First-principles data

SrPd2InSi (strontium palladium indium silicide) (#129), (100)-oriented surface, 6.5 Å slab; HSE06; computed band gap E_g: 0.00 eV
distrontium cerate (100) (#55), 12.1 Å slab; sX-LDA; computed band gap E_g: 3.22 eV
MgPb2SnSe4 (magnesium lead tin selenide) (#65); GW (G₀W₀@r²SCAN); computed band gap E_g: 0.90 eV
Zr-Co-Al compound Zr2Co2Al (#71), (100)-oriented surface, 8.0 Å slab; PBEsol+DMFT; computed band gap E_g: 0.00 eV
AgAuTe (silver gold telluride) (#12), (001)-oriented surface, 16.7 Å slab; HSE06; computed band gap E_g: 0.00 eV
CrB-type zirconium monosilicide (100), 9.3 Å slab; r2SCAN; computed band gap E_g: 0.00 eV [measured: bulk ZrSi (B27, Pnma): band gap = 0 eV (metallic, no gap)]
In-Sn compound In8Sn (#139); rMS-RPBEl; computed band gap E_g: 0.00 eV
AsTe2 (10-10) (#164), 14.3 Å slab; HISS; computed band gap E_g: 0.00 eV
Zr3Ti3Ge2Si (10-10) (#189), 18.2 Å slab; HSE06; computed band gap E_g: 0.00 eV
LuH2Br (R-3m), sheet, 2 layers; r²SCAN+D3(BJ); computed band gap E_g: 1.88 eV
HfWS4 (P21), (100) surface, 11.3 Å film; HSE03 (remark: doubtful: the gap is so narrow that the bands may be crossed or inverted); computed band gap E_g: 0.07 eV
aluminum, (0001)-oriented slab, approx. thickness 14 Å, Ag instead of the outermost Al; r2SCAN; computed band gap E_g: 0.00 eV
Sn6S2SeTe3 (010) (#12), 19.3 Å slab; LDA; computed band gap E_g: 0.00 eV
alpha-boron (10-11) (#166), 12.0 Å slab; HSE06; computed band gap E_g: 0.00 eV [measured: bulk B (phase not stated): band gap = 1.55 eV (298 K)]
Sn2PtS4Se2 (#8), 2D sheet, 1-layer; rev-vdW-DF2; computed band gap E_g: 1.16 eV
WRu2Si (tungsten ruthenium silicide) (#123), (110)-oriented surface, 4.0 Å slab; PBEsol+DMFT; computed band gap E_g: 0.00 eV
Ti6Ga2As (P-62m), (10-10) surface, 18.1 Å film; rMS-RPBEl; computed band gap E_g: 0.00 eV
La-Ir-Zn compound LaIrZn, (11-20)-oriented slab, approx. thickness 11 Å, Co instead of the outermost Ir; HSE03; computed band gap E_g: 0.00 eV
Al3PAsSb (#20); HSE06; computed band gap E_g: 1.84 eV
Ti2V2Cu (Fmmm); optPBE-vdW; computed band gap E_g: 0.00 eV
Pd3NiS4 (P42/m); HSE06; computed band gap E_g: 1.05 eV
thallium(I) nitrite (10-10) (#152), 15.9 Å slab; PBEsol; computed band gap E_g: 1.37 eV
Sr2Pt2InSn3 (Cm), (010) surface, 6.6 Å film; HSE06; computed band gap E_g: 0.00 eV
SrPdAgSi2 (strontium palladium silver silicide) (#119); vdW-DF3-opt2; computed band gap E_g: 0.00 eV
CdHgSSe (#156); HSEsol; computed band gap E_g: 0.59 eV
LaPdAuGe2 (lanthanum palladium gold germanide), (100)-oriented slab, slab thickness of about 9 Å, surface indexed in the ordered cell; HSE06; computed band gap E_g: 0.00 eV
BaPd2SnSb (barium palladium tin antimonide) (#11), (010)-oriented surface, 7.0 Å slab; HISS; computed band gap E_g: 0.00 eV
SrIrIn4 (Pmma); vdW-DF2; computed band gap E_g: 0.00 eV
BaZnOS (P3m1); HSE12; computed band gap E_g: 3.91 eV [measured: BaZnOS (Cmcm): band gap = 3.9 eV (powder, diffuse reflectance)]
gadolinium(III) telluride (100) (#62), 17.9 Å slab; HISS; computed band gap E_g: 0.59 eV
Mg-Pd-Au-Bi compound Mg2Pd4AuBi (#166), (11-20)-oriented surface, 4.5 Å slab; HSE12s; computed band gap E_g: 0.00 eV
Au2Rh2Ge2Se5S3 (#8); GW (G₀W₀@r²SCAN); computed band gap E_g: 0.84 eV